{"formula": "SnAsTe₃", "sg": "#160", "xc": "r²SCAN+rVV10", "lattice constant a [Å]": 4.125, "lattice constant c [Å]": 30.50, "density [g/cm³]": 6.391, "mean distance to the nearest neighbour [Å]": 2.910, "mean spacing of the layers [Å]": 10.16}
{"formula": "B1 indium monophosphide", "case": "Al-on-In substitution, 1 in 16", "xc": "MACE-MPA-0 (machine-learned potential)", "substitution energy [eV]": -0.57}
{"formula": "Sc2SiSe", "sg": "Cmcm", "case": "(110) surface, 7.6 Å film", "xc": "SevenNet-0 (machine-learned potential)", "surface energy [J/m2]": 1.09}
{"formula": "Ba3RuN3", "sg": "P63/m", "xc": "r²SCAN+SOC", "density of states within about 0.4 eV of the Fermi level [states/eV per atom]": 0.718}
{"formula": "ZrIrPtZn", "sg": "I-4m2", "xc": "r2SCAN", "density of states within about 0.2 eV of the Fermi level [states/eV per atom]": 0.291, "mean Fermi velocity [10⁵ m/s]": 7.783}
{"formula": "MgInVCl₆(112̄0) slab", "sg": "#149", "case": "9.5 Å film", "xc": "optB88-vdW", "ionization energy [eV]": 5.67}
{"formula": "monoclinic zirconium oxide", "sg": "#14", "xc": "r2SCAN", "lattice constant a [Å]": 5.154, "lattice constant b [Å]": 5.226, "lattice constant c [Å]": 5.331, "β of the conventional cell [°]": 99.41, "experiment": "a = 5.147, b = 5.205, c = 5.319 Å (powder XRD, on the paper's own axes)"}
{"formula": "Pd₆Te₅S", "sg": "#155", "xc": "LDA", "density of states within about 0.4 eV of the Fermi level [states/eV per atom]": 0.540}